Task: estimate the DFT-r2SCAN result for Al1 Ir1 O4 (Pmmm, orthorhombic) (Pmmm atomic arrangement with 50% mixed pairs).
Answer: theoretical density 7.969 g/cm^3, average nearest-neighbor distance ⟨dNN⟩ 1.898 Å, cell parameter a 6.026 Å, unit-cell edge length b 6.253 Å and unit-cell edge length c 6.264 Å

Q: What does evGW0@r2SCAN give for GeAs2Te4 (R-3m) (-1% uniaxial strain along [11-20]) (remark: doubtful)?
A: The calculated band-gap energy is 0.21 eV.

Q: What does DFT (LDA) give for CS14 (R-3m) (at 0.5 GPa)?
A: The atomic volume is 20.8 Å³ per atom.
As measured, CS14 (R-3m) at ambient pressure has a volume of 25.30 Å³/atom (diffraction).

Task: estimate the DFT-PBEsol result for Al2 Au1 Ni1 (P3m1, trigonal).
Answer: E_f -0.16 eV atom⁻¹

Q: What does vdW-DF2 give for Al2 Bi1 In8 P8 Sb1 (Pm, monoclinic) (+2% biaxial strain parallel to (010))?
A: The atomic volume is 30.4 Å³ per atom.

Q: What does DFT (LDA) give for Al2 Hg4 Y3 (C2/m, monoclinic) (remark: doubtful: it includes the strain energy of another functional's geometry)?
A: The E_f is -0.60 eV atom⁻¹.

Q: What does MACE-MPA-0 (machine-learned potential) give for Ca1 O4 Si1 Sr1 (Cmcm, orthorhombic)?
A: The isotropic shear modulus μ (Hill approximation) is 87.44 GPa, the isotropic Young's modulus in the Voigt–Reuss–Hill (VRH) scheme is 214.8 GPa, the ν_VRH is 0.228, the speed of sound (longitudinal, polycrystalline) is 7.462 km s⁻¹, the transverse acoustic velocity vT in polycrystalline form is 4.429 km s⁻¹ and the θD from the mean sound velocity is 643.3 K.

Q: What does DFT-HSE06 give for In2 S1 Se2 (I41md, tetragonal) (under 2 GPa)?
A: The calculated band-gap energy is 2.41 eV.

Q: What does PET-OMat-S+D3(BJ) (machine-learned potential) give for C5H5BrClN (Pca21, orthorhombic) (remark: without LO-TO splitting)?
A: The highest phonon wavenumber at q = 0 (without LO–TO splitting) is 3176 cm⁻¹.

Task: estimate the DFT-PBEsol result for Ru1 Sc1 Sn5 (P4/mmm, tetragonal).
Answer: atomic volume 22.4 Å³ per atom

Q: What does DFT-PBEsol give for ScIrCoSi (F-43m)?
A: The E_f is -0.73 eV atom⁻¹.

Q: What does HSE12+SOC give for C1 Fe1 Mo1 Si2 Y2 (Cm, monoclinic)?
A: The atomic volume is 16.2 Å³ per atom.

Task: estimate the DFT-HSE06 result for N1 Ta3 Zn1 (Cmcm, orthorhombic) (under 4 GPa).
Answer: atomic volume 13.9 Å³ per atom

Task: estimate the DFT (LDA) result for IrCo4Al5 (P4/mmm).
Answer: E_f -0.74 eV atom⁻¹

Q: What does TPSS give for Cu1 Pt5 (Amm2, orthorhombic) (remark: doubtful: it includes the strain energy of another functional's geometry)?
A: The energy relative to the Cmmm phase is 82.66 meV per atom.

Q: What does DFT-PBEsol give for Lu5 P1 Se4 (I4/mmm, tetragonal)?
A: The lowest zone-center optical phonon frequency (negative if imaginary) is 35.89 cm⁻¹.

Q: What does vdW-DF3-opt1 give for C1 N3 V2 Zr2 (Cmmm, orthorhombic)?
A: The density of states N(E) averaged over approximately EF ± 0.2 eV is 0.522 states/eV per atom.

Task: estimate the DFT-r2SCAN result for C2 Hf1 N2 Nb2 Ta1 (C2/m, monoclinic).
Answer: mean distance d_avg of the 6 nearest atoms from the Nb site 2.248 Å

Q: What does r2SCAN-L give for SrW2O6 (C2/m)?
A: The optical reflectance for 589 nm light is 20.85 %, the real part of the complex refractive index at 589 nm is 2.595, the imaginary refractive index (589 nm) is 0.437, the real part of the complex refractive index at 193 nm is 1.670 and the imaginary refractive index (193 nm) is 0.672.

Task: estimate the DFT-r2SCAN result for Co1 Ir2 Ni1 Si2 (P3m1, trigonal).
Answer: density of states N(E) averaged over approximately EF ± 0.4 eV 0.529 states/eV per atom

Q: What does GW (G₀W₀@PBEsol) give for Al2 O5 Pb2 (Immm, orthorhombic)?
A: The calculated band-gap energy is 3.41 eV.

Task: estimate the DFT (LDA) result for TaNb2WSe8 (Imm2) (remark: doubtful: it includes the strain energy of another functional's geometry).
Answer: E_f -0.77 eV atom⁻¹

Q: What does DFT-r2SCAN give for delafossite PtCoO2 (-2% uniaxial strain parallel to [1-100])?
A: The cell parameter a is 2.785 Å, the unit-cell edge length c is 17.85 Å, the theoretical density is 11.72 g/cm^3, the average nearest-neighbor distance ⟨dNN⟩ is 1.912 Å, the minimum first-shell coordination distance d_min of Co is 1.882 Å and the longest Co bond length in the first coordination shell is 1.894 Å.
Measurements on unstrained PtCoO2 (delafossite, R-3m) find a = 2.823, c = 17.808 Å (hexagonal setting, powder XRD).

Task: estimate the DFT-r2SCAN result for Al1 Mg2 (C2/c, monoclinic).
Answer: atomic volume 20.0 Å³ per atom

Task: estimate the MS-PBEl result for Ag3 Bi1 In1 Sn1 (R3, rhombohedral).
Answer: density of states N(E) averaged over approximately EF ± 0.2 eV 0.353 states/eV per atom

Q: What does DFT-HSE06 give for C1 F1 Sr1 (C2/m, monoclinic) (-1.5% biaxial strain parallel to (001))?
A: The longest C bond length in the first coordination shell is 1.247 Å and the lattice strain Δd/d0 of the (001) planes is 1.359 %.

Q: What does SevenNet-l3i5 (machine-learned potential) give for SrPd2GeP (I4mm)?
A: The isotropic shear modulus μ (Hill approximation) is 29.29 GPa, the isotropic Young's modulus in the Voigt–Reuss–Hill (VRH) scheme is 78.56 GPa, the single-crystal elastic constant C11 is 131.2 GPa, the single-crystal elastic constant C12 is 41.88 GPa, the single-crystal elastic constant C13 is 70.03 GPa and the single-crystal elastic constant C33 is 116.0 GPa.

Q: What does DFT-r2SCAN give for Ca1 F6 Mn1 (Fm-3m, cubic)?
A: The E_f is -3.28 eV atom⁻¹.

Q: What does DFT-r2SCAN give for Sr2YScPd4Zn4 (C2/m)?
A: The E_f is -0.65 eV atom⁻¹.

Q: What does RS-DDH give for C1 O3 Pb1 (Pmmn, orthorhombic)?
A: The calculated band-gap energy is 5.39 eV.
When C1 O3 Pb1 (Pnma) is measured, the band gap is 4.4 eV.

Task: estimate the DFT-PBEsol result for Au1 In2 Ni2 (P3m1, trigonal).
Answer: lowest zone-center optical phonon frequency (negative if imaginary) 87.41 cm⁻¹

Task: estimate the HSEsol result for As2 Ca3 Cd1 N2 Zn2 (Pm, monoclinic).
Answer: calculated lowest direct bandgap 0.678 eV and median energy of optical transitions 4.090 eV